Q: What does DFT-HSE06 give for LiSnSb (lithium tin antimonide) (space group P3m1)?
A: The theoretical Eg is 0.0 eV.

Task: estimate the HSE06+D3 result for H3OI (space group R3m).
Answer: theoretical Eg 5.0 eV

Task: estimate the r2SCAN+D3(BJ)-ATM result for HfZrO4 (space group C2/m).
Answer: theoretical Eg 4.7 eV

Task: estimate the r2SCAN0+SOC result for Cd4S2SeTe (space group R3m) (uniaxial ε_[1-100] = +1.5%, ε⊥ = 0).
Answer: theoretical Eg 1.3 eV

Q: What does DFT-HSE06 give for Li2ZnSnS3Se (space group P1)?
A: The theoretical Eg is 3.1 eV.

Q: What does PBEsol+SOC give for vanadium phosphide (space group I41md)?
A: The theoretical Eg is 0.0 eV.

Q: What does DFT-HSE06 give for intermetallic V8Rh (space group I4/mmm) (uniaxial ε_[001] = +2.4%, ε⊥ = 0)?
A: The theoretical Eg is 0.0 eV.

Q: What does DFT-HSE06 give for Ba2Sn3O8 (space group C2/m) (-1.5% biaxial strain in the (001) plane)?
A: The theoretical Eg is 4.0 eV.

Task: estimate the DFT-PBEsol result for SnSeTe (space group C2/m) (at the lattice parameters of PtSeTe).
Answer: theoretical Eg 0.0 eV

Task: estimate the OFR2 result for L10 VRh.
Answer: theoretical Eg 0.0 eV

Task: estimate the DFT-HSE06 result for CsSiS3 (space group P-1) (uniaxial ε_[100] = +1.5%, ε⊥ = 0).
Answer: theoretical Eg 3.3 eV

Task: estimate the DFT-r2SCAN result for ScGaO3 (scandium gallium oxide) (space group P63/mmc).
Answer: theoretical Eg 3.5 eV

Task: estimate the DFT-HSE06 result for NaGaH (space group R-3m).
Answer: theoretical Eg 0.4 eV

Q: What does WC give for BaCaTiSnO6 (space group F-43m)?
A: The theoretical Eg is 3.2 eV.

Task: estimate the BLYP result for D019 Fe3Sn.
Answer: theoretical Eg 0.0 eV

Q: What does DFT-HSE06 give for intermetallic RhNiAl2 (space group Cm)?
A: The theoretical Eg is 0.0 eV.

Task: estimate the rSCAN result for Al7N3Sb4 (space group R3).
Answer: theoretical Eg 1.0 eV

Q: What does DFT-r2SCAN give for phi-AgIn2 (at 0.5 GPa)?
A: The theoretical Eg is 0.0 eV.
Measurements on AgIn2 (C16, I4/mcm) at ambient pressure find a band gap of 0 eV (a metal, no gap).

Q: What does HSE06+D3(BJ) give for Bi2S2Se (space group R-3m) (-0.8% uniaxial strain along [1-100])?
A: The theoretical Eg is 1.2 eV.

Q: What does evGW@r2SCAN give for MgGaAlSeSTe2 (space group P1) ((010) plane strained biaxially by +1.5%, remaining dimensions unchanged)?
A: The theoretical Eg is 3.4 eV.

Q: What does DFT-HSE06 give for yttrium indium oxide (space group Cm)?
A: The theoretical Eg is 3.8 eV.
Experiment gives YInO3 (P63cm) a band gap of 3.8 eV (powder, diffuse reflectance edge).

Task: estimate the HSE12s result for intermetallic LuPdCuSn (space group F-43m).
Answer: theoretical Eg 0.0 eV

Q: What does DFT-HSE06 give for SrCa2P2 (strontium calcium phosphide) (space group P-3m1)?
A: The theoretical Eg is 2.3 eV.

Q: What does DFT-r2SCAN give for Hg4OTe3 (space group P3m1)?
A: The theoretical Eg is 0.0 eV.

Q: What does DFT-r2SCAN give for BeInAlSeS3 (space group P1)?
A: The theoretical Eg is 2.5 eV.

Q: What does DFT-HSE06 give for SnSi2Ge2 (space group Cm) (at 1 GPa)?
A: The theoretical Eg is 0.8 eV.

Q: What does PBEsol+SOC give for HfMn3P2 (hafnium manganese phosphide) (space group I4mm)?
A: The theoretical Eg is 0.0 eV.

Task: estimate the DFT-HSE06 result for B1 barium oxide.
Answer: theoretical Eg 3.3 eV
Experiment gives BaO (Fm-3m) a band gap of 4.0 eV (rocksalt).

Q: What does MS1 give for IrPtGe (space group F-43m)?
A: The theoretical Eg is 0.0 eV.

Task: estimate the DFT-HSE06 result for MoWN (molybdenum tungsten nitride) (space group Pmmn).
Answer: theoretical Eg 0.0 eV

Task: estimate the B3LYP+SOC result for cadmium oxide (space group R3m) (-1% strain applied along the [0001] axis).
Answer: theoretical Eg 1.4 eV
As measured, unstrained CdO (Fm-3m) has an optical gap of 2.5 eV (direct).

Q: What does HSE12s give for ZrTi3O2S2 (space group P3m1)?
A: The theoretical Eg is 0.0 eV.